PBE+D3(BJ) predicts that ZrWS₄ [P6̄m2] has a Voigt–Reuss–Hill shear modulus of 25.54 GPa, an E_VRH of 66.13 GPa, a stiffness matrix element C11 of 167.6 GPa, a stiffness matrix element C12 of 71.99 GPa, a stiffness matrix element C13 of 9.14 GPa and a stiffness matrix element C33 of 59.05 GPa. DFT (LDA) gives ZnMgTe₂ [R3m] a Voigt–Reuss–Hill shear modulus of 17.10 GPa, an E_VRH of 45.61 GPa, a stiffness matrix element C11 of 72.42 GPa, a stiffness matrix element C12 of 32.78 GPa and a stiffness matrix element C13 of 29.89 GPa. MACE-MPA-0+D3(BJ) (machine-learned potential) gives Ge₂S₃Se [P3m1] (fixed Sn₂S₃Se cell) a Voigt–Reuss–Hill shear modulus of 6.28 GPa, an E_VRH of 15.42 GPa, a stiffness matrix element C11 of 37.63 GPa, a stiffness matrix element C12 of 25.28 GPa, a stiffness matrix element C13 of -2.28 GPa and a stiffness matrix element C33 of 7.24 GPa. DFT-r2SCAN gives InY₂N₃ [P3̄m1] (fixed Sc₂InN₃ cell) a Voigt–Reuss–Hill shear modulus of 159.4 GPa, an E_VRH of 413.0 GPa, a stiffness matrix element C11 of 558.6 GPa, a stiffness matrix element C12 of 225.8 GPa and a stiffness matrix element C13 of 241.2 GPa. MACE-MPA-0 (machine-learned potential) gives cubic lithium iodide a Voigt–Reuss–Hill shear modulus of 12.14 GPa, an E_VRH of 30.14 GPa, a stiffness matrix element C11 of 30.68 GPa, a stiffness matrix element C12 of 13.78 GPa, a stiffness matrix element C44 of 15.48 GPa and a Voigt-Reuss-Hill Poisson ratio ν_VRH of 0.241. In experiments on it, the shear modulus is 10.89 GPa (NaCl structure, polycrystal, 298 K, Voigt-Reuss-Hill average of single-crystal constants, from single-crystal elastic constants), the Young's modulus is 27.45 GPa (NaCl structure, polycrystal, 298 K, Voigt-Reuss-Hill average of single-crystal constants, from single-crystal elastic constants), the C11 is 28.5 GPa (NaCl type, 298 K, adiabatic), the C12 is 14 GPa (rock salt, single crystal), the C44 is 13.5 GPa (rock salt, single crystal) and the Poisson's ratio is 0.262 (NaCl structure, polycrystal, 298 K, Voigt-Reuss-Hill average of single-crystal constants, from single-crystal elastic constants). GFN1-xTB (tight binding) predicts that Ge₇C [P4̄3m] has a Voigt–Reuss–Hill shear modulus of 36.43 GPa, an E_VRH of 95.48 GPa, a stiffness matrix element C11 of 125.3 GPa, a stiffness matrix element C12 of 63.19 GPa and a stiffness matrix element C44 of 40.51 GPa. PET-OMat-S (machine-learned potential) gives SnSi₄C₅ [R3m] a Voigt–Reuss–Hill shear modulus of 151.7 GPa, an E_VRH of 355.0 GPa, a stiffness matrix element C11 of 387.7 GPa, a stiffness matrix element C12 of 85.50 GPa, a stiffness matrix element C13 of 50.59 GPa and a stiffness matrix element C33 of 467.7 GPa. SevenNet-0 (machine-learned potential) gives Cu₄GeSiO₈ [I4̄] (remark: doubtful: it relaxed to a cell whose proportions differ from the given one's by over 8%) a Voigt–Reuss–Hill shear modulus of 19.99 GPa, an E_VRH of 56.59 GPa, a stiffness matrix element C11 of 157.1 GPa, a stiffness matrix element C12 of 123.6 GPa, a stiffness matrix element C13 of 96.99 GPa and a stiffness matrix element C33 of 108.0 GPa. SevenNet-l3i5 (machine-learned potential) predicts that ZrCa₄O₆ [R3̄c] has a Voigt–Reuss–Hill shear modulus of 38.67 GPa, an E_VRH of 100.8 GPa, a stiffness matrix element C11 of 118.2 GPa, a stiffness matrix element C12 of 68.34 GPa, a stiffness matrix element C13 of 44.26 GPa and a stiffness matrix element C33 of 238.5 GPa. PET-OMAD-S (machine-learned potential) gives InBSb₂ [P3m1] a Voigt–Reuss–Hill shear modulus of 21.70 GPa, an E_VRH of 57.65 GPa, a stiffness matrix element C11 of 70.12 GPa, a stiffness matrix element C12 of 34.65 GPa, a stiffness matrix element C13 of 48.75 GPa and a stiffness matrix element C33 of 131.8 GPa. PET-MAD-S 1.6 (machine-learned potential) predicts that CuAuIn [Imma] has a Voigt–Reuss–Hill shear modulus of 20.96 GPa, an E_VRH of 58.23 GPa, a Voigt-Reuss-Hill Poisson ratio ν_VRH of 0.389, a longitudinal wave velocity of the polycrystalline aggregate of 3.116 km/s, a shear sound speed (polycrystalline) of 1.327 km/s and a Θ_D (elastic) of 172.1 K. SevenNet-0 (machine-learned potential) gives Sn₆PrLu [P4/mmm] a Voigt–Reuss–Hill shear modulus of 5.64 GPa, an E_VRH of 16.35 GPa, a stiffness matrix element C11 of 57.71 GPa, a stiffness matrix element C12 of 56.80 GPa, a stiffness matrix element C13 of 51.32 GPa and a stiffness matrix element C33 of 63.00 GPa. PET-OMat-S (machine-learned potential) gives HfNiSi4 [R-3m] a Voigt–Reuss–Hill shear modulus of 63.99 GPa, an E_VRH of 165.3 GPa, a stiffness matrix element C11 of 201.9 GPa, a stiffness matrix element C12 of 106.7 GPa, a stiffness matrix element C13 of 71.17 GPa and a stiffness matrix element C33 of 293.7 GPa. MACE-MPA-0 (machine-learned potential) gives cubic niobium mononitride a Voigt–Reuss–Hill shear modulus of 63.73 GPa, an E_VRH of 179.8 GPa, a stiffness matrix element C11 of 635.3 GPa, a stiffness matrix element C12 of 184.8 GPa, a stiffness matrix element C44 of 17.09 GPa and a Voigt-Reuss-Hill Poisson ratio ν_VRH of 0.410. In the lab, it shows a shear modulus of 165 GPa (Voigt average of elastic constants measured by neutron scattering), a Young's modulus of 360 GPa (cubic, 298 K), a C11 of 608 GPa (295 K, neutron scattering), a C12 of 134 GPa (295 K, neutron scattering), a C44 of 117 GPa (295 K, neutron scattering) and a Poisson's ratio of 0.26 (sound velocity). PET-OMAD-S (machine-learned potential) gives PbSnSSe [R3m] a Voigt–Reuss–Hill shear modulus of 24.52 GPa, an E_VRH of 63.63 GPa, a stiffness matrix element C11 of 85.10 GPa, a stiffness matrix element C12 of 29.80 GPa, a stiffness matrix element C13 of 43.75 GPa and a stiffness matrix element C33 of 66.89 GPa. PET-MAD-S 1.6 (machine-learned potential) predicts that Nb3Mo3PtAl [Pmm2] has a Voigt–Reuss–Hill shear modulus of 98.15 GPa and an E_VRH of 250.7 GPa. rigid-ion Morse (force field) gives TiSiO₄ (titanium orthosilicate) [I4̄] a Voigt–Reuss–Hill shear modulus of 34.39 GPa, an E_VRH of 93.32 GPa, a Voigt-Reuss-Hill Poisson ratio ν_VRH of 0.357, a longitudinal wave velocity of the polycrystalline aggregate of 8.934 km/s, a shear sound speed (polycrystalline) of 4.216 km/s and a Θ_D (elastic) of 520.2 K. CHGNet 0.3.0 (machine-learned potential) predicts that W₂ZnCdO₈ [P2] has a Voigt–Reuss–Hill shear modulus of 25.96 GPa, an E_VRH of 72.19 GPa, a Voigt-Reuss-Hill Poisson ratio ν_VRH of 0.391, a longitudinal wave velocity of the polycrystalline aggregate of 4.394 km/s, a shear sound speed (polycrystalline) of 1.862 km/s and a Θ_D (elastic) of 270.4 K. PET-OMat-S (machine-learned potential) predicts that LiInS₂ (lithium indium sulfide) [R3m] has a Voigt–Reuss–Hill shear modulus of 15.17 GPa, an E_VRH of 39.32 GPa, a stiffness matrix element C11 of 69.07 GPa, a stiffness matrix element C12 of 29.65 GPa, a stiffness matrix element C13 of 14.34 GPa and a stiffness matrix element C33 of 45.30 GPa. MACE-MPA-0 (machine-learned potential) gives Ti8Si5Ge3 [Pm] a Voigt–Reuss–Hill shear modulus of 62.93 GPa, an E_VRH of 163.8 GPa, a Voigt-Reuss-Hill Poisson ratio ν_VRH of 0.301, a longitudinal wave velocity of the polycrystalline aggregate of 6.644 km/s, a shear sound speed (polycrystalline) of 3.542 km/s and a Θ_D (elastic) of 474.2 K. DFT (LDA) predicts that Bi₂Mg₂Sr [P3̄m1] (fixed CaMg₂Bi₂ cell) has a Voigt–Reuss–Hill shear modulus of 29.08 GPa, an E_VRH of 73.49 GPa, a stiffness matrix element C11 of 92.11 GPa, a stiffness matrix element C12 of 34.34 GPa and a stiffness matrix element C13 of 33.79 GPa. SevenNet-0 (machine-learned potential) gives CuSr₂AsO₆ [Fm3̄m] a Voigt–Reuss–Hill shear modulus of 51.68 GPa, an E_VRH of 135.4 GPa, a stiffness matrix element C11 of 156.3 GPa, a stiffness matrix element C12 of 99.76 GPa, a stiffness matrix element C44 of 77.37 GPa and a Voigt-Reuss-Hill Poisson ratio ν_VRH of 0.310. EAM (force field) predicts that NiPdCoFe [Pmmm] has a Voigt–Reuss–Hill shear modulus of 52.62 GPa and an E_VRH of 141.8 GPa. SevenNet-l3i5 (machine-learned potential) predicts that In₂Ti₃Zr₃C₂ [P4mm] has a Voigt–Reuss–Hill shear modulus of 55.77 GPa, an E_VRH of 147.5 GPa and an energy relative to the P4̄m2 ordering of 10.50 meV atom⁻¹.